{"compound": "AlNbO4", "space_group": "No. 4", "method": "GGA-PBEsol", "calculated direct band gap [eV]": 2.632}
{"compound": "BaTiO3", "space_group": "No. 87", "system": "under biaxial strain of +2% in the (001) plane", "experimental value": "unstrained BaTiO3 (tetragonal, P4mm): smallest direct gap = 3.05 eV (single crystal, 298 K, from k^2 extrapolation, optical absorption edge)", "method": "r²SCAN", "calculated direct band gap [eV]": 2.929}
{"compound": "rock salt SrS", "space_group": "No. 225", "experimental value": "smallest direct gap = 4.83 eV (NaCl structure, 2 K, at X)", "method": "HSE06@PBE", "calculated direct band gap [eV]": 4.077}
{"compound": "CaCdF4", "space_group": "No. 129", "method": "HSE06@PBE", "calculated direct band gap [eV]": 4.900}
{"compound": "Mo2S3Te", "space_group": "P-3m1", "method": "HSE06@PBE", "calculated direct band gap [eV]": 1.814}
{"compound": "TiSiC2", "space_group": "P3m1", "method": "HSE", "calculated direct band gap [eV]": 2.236}
{"compound": "GaBNP", "space_group": "No. 31", "method": "HSE", "calculated direct band gap [eV]": 2.503}
{"compound": "Rb5Cl4I", "space_group": "P4/mmm", "system": "at 1 GPa", "method": "r²SCANh", "calculated direct band gap [eV]": 5.236}
{"compound": "WSTe", "space_group": "R3m", "system": "+1% biaxial strain in the (0001) plane", "method": "HSE06@PBE", "calculated direct band gap [eV]": 1.930}
{"compound": "Mg2SSe", "space_group": "P-4m2", "method": "LDA", "calculated direct band gap [eV]": 2.623}
{"compound": "BaAl2SnO6", "space_group": "No. 155", "method": "HSE", "calculated direct band gap [eV]": 1.676}
{"compound": "Th2S3-type Ti2O3", "space_group": "No. 62", "system": "under biaxial strain of +1% in the (001) plane", "method": "GGA-PBE", "remark": "doubtful: the gap is so narrow that the bands may be crossed or inverted", "calculated direct band gap [eV]": 0.202}
{"compound": "InN", "experimental value": "band gap = 0.68 eV (300 K, direct)", "method": "HSEsol", "calculated direct band gap [eV]": 0.690}
{"compound": "InS", "space_group": "C2/m", "system": "+2% biaxial strain in the (010) plane", "experimental value": "unstrained InS (Pnnm): smallest direct gap = 2.45 eV (single crystal, 290 K, electroreflectance)", "method": "PBE+D3(BJ)", "calculated direct band gap [eV]": 1.217}
{"compound": "TiO2", "space_group": "No. 137", "system": "P = 16 GPa", "experimental value": "TiO2 (anatase, I41/amd) at ambient pressure: smallest direct gap = 3.5 eV", "method": "HSE", "calculated direct band gap [eV]": 4.049}
{"compound": "LaY2NbO7", "space_group": "No. 63", "method": "optB88-vdW", "calculated direct band gap [eV]": 2.996}
{"compound": "ordered SnS0.5Se1.5", "system": "nanosheet", "method": "MS2", "calculated direct band gap [eV]": 1.177}
{"compound": "Sr2PbMoO6", "space_group": "No. 225", "system": "P = 4.5 GPa", "method": "HSE06@PBE", "calculated direct band gap [eV]": 1.526}
{"compound": "RuNiCl6", "system": "nanosheet, in-plane strain: +1%, biaxial", "method": "LAK", "calculated direct band gap [eV]": 0.501}
{"compound": "rock-salt MgS", "space_group": "Fm-3m", "system": "+2% biaxial strain in the (001) plane, other dimensions held", "method": "GW (G0W0 from PBEsol)", "calculated direct band gap [eV]": 4.824}
{"compound": "ordered MoSe1.5Te0.5", "space_group": "No. 156", "system": "under biaxial strain of +2.4% in the (0001) plane", "experimental value": "MoSe1.5Te0.5 (alloy, P63/mmc): optical gap = 1.42 eV (1 layer, photoluminescence peak)", "method": "HSE06@PBE", "calculated direct band gap [eV]": 1.140}
{"compound": "rutile GeO2", "space_group": "P42/mnm", "system": "+1.5% biaxial strain in the (001) plane", "experimental value": "unstrained GeO2 (rutile, P42/mnm): optical gap = 5.35 eV (direct-allowed transition)", "method": "GGA-PBE", "calculated direct band gap [eV]": 1.112}
{"compound": "SrTiO3", "space_group": "No. 38", "experimental value": "SrTiO3 (cubic perovskite, Pm-3m): smallest direct gap = 3.77 eV (single crystal, 300 K, spectroscopic ellipsometry)", "method": "PBE0", "calculated direct band gap [eV]": 4.537}
{"compound": "TlGaSeTe", "space_group": "No. 156", "method": "PBE0", "calculated direct band gap [eV]": 0.376}